Computed values

LiYS<sub>2</sub> (space group R-3m) | DFT (LDA) | volume per atom: 19.0 Å^3/atom
B3 AlAs, at p = 2 GPa | DFT-PBEsol | volume per atom: 22.2 Å^3/atom [expt.: AlAs (F-43m) at ambient pressure: volume = 22.67 Å³/atom (diffraction)]
Zr<sub>2</sub>TiN<sub>3</sub> (space group P-3m1) | WC | volume per atom: 11.1 Å^3/atom
fluorite-type SrCl2 (space group Fm-3m) | rSCAN | volume per atom: 28.4 Å^3/atom [expt.: volume = 28.30 Å³/atom (diffraction)]
InAlN2 (space group R-3m), +1% biaxial strain in the (0001) plane | PET-OMat-S (machine-learned potential) | volume per atom: 10.9 Å^3/atom
cubic BAs (space group F-43m) | DFT-PBEsol | volume per atom: 13.6 Å^3/atom [expt.: volume = 13.63 Å³/atom (diffraction)]
B1 NbC, at p = 2.5 GPa | DFT-PBE | volume per atom: 11.3 Å^3/atom [expt.: NbC (Fm-3m) at ambient pressure: volume = 11.16 Å³/atom (diffraction)]
Au<sub>2</sub>S (space group Pn-3m) | DFT (r2SCAN) | volume per atom: 24.5 Å^3/atom [expt.: volume = 21.09 Å³/atom (diffraction)]
CaF2 (space group Fm-3m), at 5 GPa | RPBE | volume per atom: 13.8 Å^3/atom [expt.: CaF2 (Fm-3m) at ambient pressure: volume = 13.59 Å³/atom (diffraction)]
face-centered cubic Pt | DFT (r2SCAN) | volume per atom: 15.3 Å^3/atom [expt.: volume = 15.09 Å³/atom (diffraction)]
CaMg<sub>2</sub>Sb<sub>2</sub> (space group C2/m) | AM05 | volume per atom: 28.2 Å^3/atom [expt.: CaMg2Sb2 (P-3m1): volume = 28.51 Å³/atom (diffraction)]
WTaCSi (space group P3m1) | PET-MAD-S 1.6 (machine-learned potential) | volume per atom: 13.1 Å^3/atom
HfFeSi (space group Pnma) | DFT-PBEsol | volume per atom: 14.1 Å^3/atom
ordered Si<sub>0.5</sub>Ge<sub>0.5</sub> (space group Pmma) | LAK | volume per atom: 22.1 Å^3/atom
LaIrSi<sub>3</sub> (space group I4mm) | DFT-PBE | volume per atom: 18.3 Å^3/atom [expt.: volume = 18.04 Å³/atom (diffraction)]
delafossite ScCuO2 (space group R-3m), at 2.5 GPa | PET-OMAD-S+D3(BJ) (machine-learned potential) | volume per atom: 12.1 Å^3/atom [expt.: ScCuO2 (R-3m) at ambient pressure: volume = 12.75 Å³/atom (diffraction)]
hcp Cd (space group P63/mmc) | MS2 | volume per atom: 20.9 Å^3/atom [expt.: volume = 21.59 Å³/atom (diffraction)]
Ca<sub>2</sub>ZnN<sub>2</sub> (space group I4/mmm) | DFT (r2SCAN) | volume per atom: 16.1 Å^3/atom [expt.: volume = 16.26 Å³/atom (diffraction)]
Nb<sub>2</sub>SC MAX phase | DFT-PBE | volume per atom: 13.9 Å^3/atom
TiCd (space group P4/nmm) | DFT (r2SCAN) | volume per atom: 18.7 Å^3/atom [expt.: volume = 18.88 Å³/atom (diffraction)]
Ruddlesden-Popper Sr2TiO4 (space group I4/mmm) | PET-OMAD-S (machine-learned potential) | volume per atom: 13.4 Å^3/atom [expt.: volume = 13.58 Å³/atom (diffraction)]
B2 MgLa (space group Pm-3m) | DFT (r2SCAN) | volume per atom: 31.5 Å^3/atom [expt.: volume = 31.05 Å³/atom (diffraction)]
SrGaSnH (space group P3m1) | DFT-PBEsol | volume per atom: 21.3 Å^3/atom [expt.: volume = 22.59 Å³/atom (diffraction)]
MoCo2Al (space group P4/mmm) | DFT (LDA) | volume per atom: 11.5 Å^3/atom
ZnGeN<sub>2</sub> (space group R-3m), +2.4% (0001) biaxial strain | PET-OMat-S (machine-learned potential) | volume per atom: 10.2 Å^3/atom [expt.: unstrained ZnGeN2 (Pna21): volume = 11.40 Å³/atom (diffraction)]
Al<sub>3</sub>BP<sub>4</sub> (space group P-43m) | WC | volume per atom: 18.0 Å^3/atom
KCdBi (space group P4/nmm) | DFT-PBEsol | volume per atom: 33.0 Å^3/atom
Tc (space group Fm-3m) | SevenNet-l3i5 (machine-learned potential) | volume per atom: 14.6 Å^3/atom [expt.: Tc (P63/mmc): volume = 14.30 Å³/atom (diffraction)]
GaAl2NP2 (space group P3m1), -1.5% biaxial strain in the (0001) plane | DFT-PBEsol | volume per atom: 16.5 Å^3/atom
sinoite (Si<sub>2</sub>N<sub>2</sub>O) | DFT-PBE | volume per atom: 12.2 Å^3/atom [expt.: volume = 11.82 Å³/atom (diffraction)]
IrSe<sub>2</sub> (space group P4<sub>2</sub>/mnm) | PET-MAD-S 1.6 (machine-learned potential) | volume per atom: 20.5 Å^3/atom [expt.: IrSe2 (Pnma): volume = 19.35 Å³/atom (diffraction)]
ordered PbMo<sub>0.5</sub>W<sub>0.5</sub>O<sub>4</sub> (space group I-4) | DFT-PBEsol | volume per atom: 14.8 Å^3/atom